HgHCl [P4/nmm] / rev-vdW-DF2 / density 5.48 g/cm³ / energy above competing phases 130 meV/atom
VCrB4 [P6/mmm], ISPIN = 1 / DFT (r2SCAN) / density 5.35 g/cm³ / cohesive energy 5.99 eV/atom / states at Fermi level 0.464 per eV per atom
Cu2ZnO4 [Fd-3m], compare: mixture / PBE against the same mixture / energy in PBE above the mixture of its competing phases 82 meV per atom
Co2FeCl6 [Pnnm] / a study of an altermagnet's splitting in HSE06 (with r²SCAN+U+rVV10's k-mesh correction) (remark: from a coarse k-mesh) / mean altermagnetic splitting in HSE06 0.043 eV
BaVN2I [C2221] / hybrid DFT (HSE06) / calculated least direct gap 1.60 eV
LiCrS2 [P-3m1] / r²SCAN+rVV10 / formation energy -1.31 eV per atom
TlGaTe2 [I4/mcm] / DFT (PBE) / volume 32.4 Å³ per atom [experiment: volume = 30.48 Å³/atom (diffraction)]
AuGaO2 [R-3m] / hybrid DFT (HSE06) / calculated band gap 1.04 eV
Ra(PF6)2 [R-3m] / r²SCAN+rVV10 / net magnetic moment 0.00 μB per atom
Ca2YNi [Cmcm] / DFT (r2SCAN) / calculated band gap 0.00 eV
BaBe(BF4)F3 [P21] / DFT (PBE) / net magnetic moment 0.00 μB per atom
RbCoF4 [P4/mmm] / DFT (r2SCAN) / volume 15.6 Å³ per atom
K4V2O7 [C2/m] / DFT (r2SCAN) / density 2.73 g/cm³ / energy above competing phases -9 meV/atom / cohesive energy 4.98 eV/atom
Sc4RhCd [F-43m] / DFT (r2SCAN) / formation energy -0.50 eV per atom
half-Heusler YAuPb / HSE06 with spin-orbit coupling / band gap by HSE06 with spin-orbit coupling 0.00 eV / inversion energy by HSE06 (negative if inverted) -0.30 eV
LiTeF5 [P4/n] / r²SCAN+D4 / volume 13.5 Å³ per atom
spinel Fe2GaO4 / DFT (r2SCAN) / largest atomic moment 3.75 μB / magnetisation 1.43 T / size of the spin polarisation at Fermi level 100 % / lead of parallel spins over the best other order 13 meV per magnetic atom [experiment: saturation moment per atom = 0.667 μB (spinel, slowly cooled)]
NaZnSb [P63mc] / hybrid DFT (HSE06) / volume 22.8 Å³ per atom [experiment: NaZnSb (P4/nmm): volume = 24.61 Å³/atom (diffraction)]
KNaCd2P2 [Pnnm] / DFT (r2SCAN) / net magnetic moment 0.00 μB per atom
YZnPO [R-3m] / DFT (r2SCAN) / formation energy -2.09 eV per atom
Fe3O2F5 [C2] / r²SCAN+U / volume 11.3 Å³ per atom
LaTeI [Pnma], ISPIN = 1 / r²SCAN+rVV10 / bulk modulus 42 GPa
TaW7H [Pmm2] / hybrid DFT (HSE06) / calculated band gap 0.00 eV
C15b Laves phase CaMgNi4 / DFT (r2SCAN) / formation energy -0.14 eV per atom
K2CoO2 [I4/mmm] / r²SCAN+rVV10 / formation energy -1.35 eV per atom
AgSbCl6 [R-3] / DFT (r2SCAN) / net magnetic moment 0.00 μB per atom
NaNiTc2O6 [C2/m] / r²SCAN+U / volume 12.9 Å³ per atom
NaPtZn2 [Fm-3m] / DFT (r2SCAN) / formation energy -0.32 eV per atom
LaAuCdAs2 [P2/m] / r²SCAN+rVV10 / net magnetic moment 0.00 μB per atom
TcClF3 [P-4c2] / hybrid DFT (HSE06) / calculated least direct gap 3.02 eV
Li2PbGeS4 [I-42m] / PET-MAD, harmonic, on a structure that the potential relaxed and DFT didn't / lowest optical phonon at Γ (negative if imaginary) by a learned potential 2 cm⁻¹ / highest phonon at Γ without the LO shift by a learned potential 378 cm⁻¹ / lowest phonon among the waves that double the cell (negative if imaginary) by a learned potential -11 cm⁻¹ / most imaginary phonon (negative, or 0 if there is none) by a learned potential -11 cm⁻¹ / top of the phonon spectrum by a learned potential 422 cm⁻¹
Rb2AuI [P4/mmm] / hybrid DFT (HSE06) / calculated least direct gap 2.87 eV